Simulation summary

According to r²SCAN+rVV10, Ta1 V1 (Cmmm) has a density of 12.04 g/cm³, an energy above competing phases of 159 meV/atom, a cohesive energy of 6.58 eV/atom and a states at Fermi level of 1.00 per eV per atom.
At the r²SCAN level, LiAlTiO4 (Imma) shows a bulk modulus of 153 GPa.
According to r²SCAN, TlLaO2 (R-3m) has a formation energy of -2.45 eV/atom.
At the LDA level, Si(110) with an overlayer of Al shows an electron barrier of 1.07 eV, a work of separation of 2.45 J/m² and a pinning slope S of 0.097. As measured, Al on Si has a Schottky barrier for electrons of 0.71 eV (film, (111) face, epitaxial Al, same for type-A and type-B, current-voltage).
According to r²SCAN, F6 Tl2 Zr1 (P-3m1) has a formation energy of -3.15 eV/atom.
According to r²SCAN, CrB-type ThRh (1 1 1) has a surface energy of 1.20 J/m2.
According to r²SCAN, Pd6 Sb1 Sr2 (0 0 1) (C2/m) has a work function of 3.39 eV.
At the r²SCAN level, the (107) surface of NiAl12 (I4/mmm) (no spin) shows a work function of 4.19 eV.
According to r²SCAN, Si, doped with 10^20.4 cm⁻³ B, grown at 1200 °C with 10^−4 bar of hydrogen, annealed at 600 °C (remark: an upper limit) has a log10 of the compensating charge per cm³ of 12.
According to r²SCAN, K2 O15 Tl10 U3 (Cm) has a volume of 19.7 Å³/atom.
According to r²SCAN, orthorhombic MoGe2 (0 0 1) has a surface energy of 1.70 J/m2.
At the HSE06 level, Al2 O4 Sn1 (R3) shows a volume of 15.0 Å³/atom.
At the PBE level, Re Σ7(21-30) grain boundary with B shows a work of separation of 5.38 J/m², an embrittling potency of -1.16 eV per solute, a segregation energy of the least bound solute of -1.49 eV and a boundary expansion of 0.296 Å.
According to r²SCAN+rVV10, dolomite-type BaTi(BO3)2 (R-3) has a volume of 11.8 Å³/atom. When it is measured, the volume is 11.92 Å³/atom (diffraction).
At the r²SCAN+rVV10 level, ScSiBr (P-3m1) shows a formation energy of -1.19 eV/atom.
According to r²SCAN+rVV10, Ba3 Sc1 Te5 (10-10) (P6_3/mcm) has a surface energy of 0.50 J/m2.
According to r²SCAN, Ca1 Pd2 Sb1 Sm4 (I4/mcm) has a volume of 26.9 Å³/atom.
At the r²SCAN+rVV10 level, As6 Be4 Ca3 Zn2 (P-3m1) shows a magnetic moment of 0.00 μB/atom.
At the r²SCAN level, K4 O4 Sn1 (P-1) shows a volume of 20.0 Å³/atom. Experimentally, K4 O4 Sn1 (P-1) has a volume of 19.83 Å³/atom (diffraction).
According to LDA, Pd1 Y1 (Cmcm) has a volume of 20.9 Å³/atom.
At the DD-r²SCANH with spin-orbit coupling level, Al1 La1 O4 Sr1 (Cmcm) shows an excess of the least direct gap over the band gap by DD-r2SCANH of 0.00 eV.
At the PBEsol level, GaSb at +0.6% strain shows an energy above the binaries of 0.0 meV per atom.
According to r²SCAN+rVV10, sylvanite (AgAuTe4) has a density of 7.96 g/cm³, an energy above competing phases of -20 meV/atom, a cohesive energy of 2.91 eV/atom and a states at Fermi level of 0.04 per eV per atom. Experiment gives it a density of 8.16 g/cm³ (sylvanite, from specific gravity).
At the PBE level, Ba2 La4 Rh11 (P-3m1) shows a density of 9.15 g/cm³, an energy above competing phases of 28 meV/atom, a cohesive energy of 5.41 eV/atom and a states at Fermi level of 0.65 per eV per atom.
According to r²SCAN+rVV10, B2 Cs1 Rh2 (0 0 1) (I4/mmm) has a work function of 1.51 eV.
According to PBE with spin-orbit coupling, by independent particles and with the shift to HSE06's gap, where absorption reaches 1 per μm, B1 K1 O4 Si1 (P31c) (gap: HSE06, wavelength: 193, thickness: 500) has a photon energy at which absorption reaches 1 per μm with spin-orbit coupling of 8.86 eV.
At the r²SCAN level, Ac1 Cu4 Pd1 (Cmmm) shows a density of 9.80 g/cm³, an energy above competing phases of 1 meV/atom, a cohesive energy of 4.16 eV/atom and a states at Fermi level of 0.41 per eV per atom.
At the r²SCAN level, Al1 Lu2 Ru2 (0 0 1) (Immm) shows a surface energy of 1.41 J/m2.
At the the study of a defect (r²SCAN, against HSE06's band edges) level, F on O's site in Rb2Al2Si3O10 (Fdd2) shows a defect's formation energy in mid-gap, under the growth that favours it of 0.33 eV.
At the r²SCAN level, 4H-SiC, doped with 10^19.35 cm⁻³ Al, grown at 1600 °C with anion share 1 (remark: in holes, at the solubility limit) shows a log10 of the doping limit per cm³ of 19.51.
According to r²SCAN, Dy2ZrS5 (Pnma) has an elongation of the equilibrium shape of 1.09, a flatness of the equilibrium shape of 1.31, a share of the equilibrium shape on its main form of face of 23 %, a mean surface energy of the equilibrium shape of 0.73 J/m², a formation energy of a 5 nm particle of -2.072 eV per atom and a sphericity of the equilibrium shape of 0.93.
At the r²SCAN level, Ga1 Ni1 Sc3 (C2/m) shows a volume of 19.4 Å³/atom.